DFT results

| formula | space group | case | experiment | functional | remark | result |
|---|---|---|---|---|---|---|
| MnS | Fm-3m | - | volume = 17.82 Å³/atom (diffraction) | PET-OMat-S (machine-learned potential) | not the ground state | volume per atom 15 Å3/atom |
| KLiTlBi | R3m, #160 | - | - | PET-OMAD-S (machine-learned potential) | - | formation energy -0.3 eV atom⁻¹ |
| CoNi2Pd2 | I4/mmm, #139 | - | - | PBEsol+DMFT | - | maximum long-time d-shell magnetic moment in the paramagnetic phase 1.557 μB; max. instantaneous d moment 1.875 μB; effective mass enhancement 3.401 |
| Mg2AlSbN4 | Pmn21, #31 | [001] axis strained uniaxially by +1.5% | - | HSE06 hybrid DFT | - | lattice parameter a 6.467 Å; lattice constant b 5.815 Å; unit-cell parameter c 5.355 Å; mass density 4.179 g/cm^3; average distance from each atom to its closest neighbor 1.951 Å; shortest Mg–neighbor distance in the first coordination shell 2.063 Å |